Q: What does SevenNet-0 (machine-learned potential) give for hexagonal Mo1 N2 Ta1 (space group P-6m2, no. 187) (remark: doubtful: it relaxed to a cell whose proportions differ from the given one's by over 8%)?
A: The volume is 10.6 Å³/atom.

Task: estimate the PBEsol result for trigonal Au9 In2 Sn1 (space group P-3m1, no. 164).
Answer: volume 18.2 Å³/atom

Task: estimate the SevenNet-l3i5 (machine-learned potential) result for WMo2C3 (space group P-6m2).
Answer: volume 10.5 Å³/atom

Q: What does MACE-MPA-0 (machine-learned potential) give for trigonal Ge3 Pb1 Si2 (space group P3m1, no. 156)?
A: The volume is 24.7 Å³/atom.

Task: estimate the rSCAN result for rock-salt AgCl.
Answer: volume 21.2 Å³/atom
Experiment gives it a volume of 21.33 Å³/atom (diffraction).

Task: estimate the PBEsol result for tetragonal Ba2 Ca1 O6 W1 (space group I4/m, no. 87).
Answer: volume 14.7 Å³/atom
When it is measured, the volume is 14.81 Å³/atom (diffraction).

Task: estimate the PBEsol result for monoclinic Al1 Ga1 (space group C2/m, no. 12) (+1% biaxial strain in the (001) plane).
Answer: volume 17.2 Å³/atom

Q: What does PET-OMat-S (machine-learned potential) give for hexagonal N2 Ti1 V1 (space group P-6m2, no. 187) (at 4 GPa)?
A: The volume is 8.9 Å³/atom.

Task: estimate the PBE+D3(BJ) result for trigonal Pt1 S2 Se6 W3 (space group P3m1, no. 156).
Answer: volume 19.4 Å³/atom

Task: estimate the PET-OMAD-S+D3(BJ) (machine-learned potential) result for Mg1 O1 (+2.4% biaxial strain in the (001) plane).
Answer: volume 9.5 Å³/atom
Experimentally, unstrained Mg1 O1 (Fm-3m) has a volume of 9.34 Å³/atom (300 K, diffraction).

Q: What does PET-OMat-S (machine-learned potential) give for rhombohedral Au1 Cu1 O2 (space group R-3m, no. 166)?
A: The volume is 14.6 Å³/atom.

Task: estimate the PBE result for tetragonal Hf2 Nb1 O8 Ti1 (space group P-42m, no. 111) (+1.6% uniaxial strain along [001]).
Answer: volume 10.9 Å³/atom

Q: What does r²SCAN give for YAlN2 (space group P3m1)?
A: The volume is 14.2 Å³/atom.

Q: What does LDA give for Al6PAs2Sb3 (space group P3m1) (+0.75% biaxial strain in the (0001) plane)?
A: The volume is 25.4 Å³/atom.

Task: estimate the SCAN result for anatase-type SnO2 (space group I41/amd).
Answer: volume 13.6 Å³/atom
In the lab, SnO2 (P42/mnm) shows a volume of 11.92 Å³/atom (diffraction).

Task: estimate the PBEsol result for orthorhombic Nb1 Ru3 Ta1 Ti1 (space group Pmm2, no. 25) (-0.75% biaxial strain in the (001) plane).
Answer: volume 15.0 Å³/atom